{"formula": "HfPtCuIn", "sg": "F-43m", "case": "neutral missing hafnium atom, supercell of 32 atoms", "xc": "BEEF-vdW", "DOS within ~0.4 eV of E_F [states/eV per atom]": 0.445}
{"formula": "beta-InSe", "case": "beryllium substitutional on selenium, sublattice concentration 1/16", "xc": "r²SCAN+D3(BJ)", "remark": "doubtful", "net μ_spin per cell [μB]": 0.222, "max. atomic spin moment m_s [μB]": 0.056}
{"formula": "Na6LaLuAs4", "sg": "C2/m", "xc": "OFR2", "remark": "doubtful: it includes the strain energy of another functional's geometry", "heat of formation [eV atom⁻¹]": -0.75}
{"formula": "MgZnO2(1 0 0) surface", "sg": "Pmma", "case": "14.8 Å thin film", "xc": "rigid-ion Morse (force field)", "surface energy per unit area [J/m2]": 1.06}
{"formula": "Ni2SiO4", "sg": "Fd-3m", "lab value": "Ni2SiO4 (Pnma): ordered moment = 2.03 μB (for Ni, 2 K, neutron powder diffraction)", "xc": "vdW-DF-cx", "max. atomic spin moment m_s [μB]": 1.562}
{"formula": "YGaN2", "sg": "P3121", "xc": "SOGGA", "electron effective mass m* [mₑ]": 0.44}
{"formula": "La3Y5S8", "sg": "R-3m", "case": "neutral Y vacancy (site 2 of 3), 32-atom cell", "xc": "r2SCAN meta-GGA", "mean outward NN displacement Δr around the defect [Å]": 0.100, "largest host-atom relaxation distance [Å]": 0.125}
{"formula": "Ti4GeN2", "sg": "Cmcm", "case": "tin substitutional on titanium (14-fold site), sublattice concentration 1/24", "xc": "BEEF-vdW", "remark": "doubtful: it includes the strain energy of another functional's geometry", "substitution energy E_sub [eV]": 3.85}